At the PET-MAD-S 1.6 (machine-learned potential) level, Cs2Pb2Cl5F in Amm2 shows a volume per atom of 33.1 A^3/atom. At the r2SCAN meta-GGA level, rhombohedral LiAg in R$\bar{3}$m shows a volume per atom of 15.5 A^3/atom. In experiments on LiAg (Pm-3m), the volume is 15.90 Å³/atom (diffraction). According to DFT (PBE), rhombohedral BiRuO$_3$ in R3c has a volume per atom of 12.3 A^3/atom. At the PET-OMAD-S (machine-learned potential) level, monoclinic Al$_4$SbPAs$_2$ in Pm shows a volume per atom of 23.6 A^3/atom. At the DFT-LDA level, orthorhombic B$_3$N$_2$As in Imm2 shows a volume per atom of 7.9 A^3/atom. At the MACE-MPA-0 (machine-learned potential) level, triclinic In$_5$GaAs$_4$N$_2$ in P1 shows a volume per atom of 23.1 A^3/atom. According to PET-OMat-S (machine-learned potential), Ni3Al2Sb2 in Cm has a volume per atom of 16.1 A^3/atom. At the PET-MAD-S 1.6 (machine-learned potential) level, cubic Ag$_3$Pd in Pm$\bar{3}$m shows a volume per atom of 16.7 A^3/atom. At the PBE+D3(BJ) level, trigonal PtPBr in P3m1 shows a volume per atom of 21.0 A^3/atom. According to rev-vdW-DF2, monoclinic Bi$_4$Sb$_4$S$_6$TeSe$_5$ in Pm has a volume per atom of 27.1 A^3/atom. At the DFT (PBEsol) level, orthorhombic HfPtSi in Pnma shows a volume per atom of 15.7 A^3/atom. When HfPtSi (Pnma) is measured, the volume is 15.91 Å³/atom (diffraction). According to DFT (PBE), rhombohedral Ni$_3$Cu$_3$Al$_2$ in R$\bar{3}$m has a volume per atom of 12.0 A^3/atom. According to DFT (PBE), monoclinic MnTaO$_4$ in C2/m has a volume per atom of 13.1 A^3/atom. At the r2SCAN meta-GGA level, orthorhombic LaTh$_2$Ir$_3$Cd$_3$ in Amm2 shows a volume per atom of 22.6 A^3/atom. At the DFT (PBE) level, Co2GaSn in P4/mmm shows a volume per atom of 13.9 A^3/atom. According to DFT (PBEsol), monoclinic SnSi$_2$O$_6$ in C2 has a volume per atom of 14.2 A^3/atom.